DFT results

WO2 (R3m) by DFT-LDA (remark: doubtful: it includes the strain energy of another functional's geometry) => enthalpy of formation -2.26 eV atom⁻¹ [experimental value: WO2 (P21/c): formation enthalpy = -589.6 kJ/mol (298 K, Kubaschewski thermochemical tables)]
cubic monostrontium ruthenate by PBE+U (remark: not the ground state) => D(E) averaged from about 0.2 eV below to about 0.2 eV above EF 0.403 states/eV per atom, spin polarization near the Fermi level -9.63 %, maximum local spin moment 1.441 Bohr magnetons [experimental value: SrRuO3 (Pnma): ordered moment = 1.4 μB (for Ru, neutron powder diffraction)]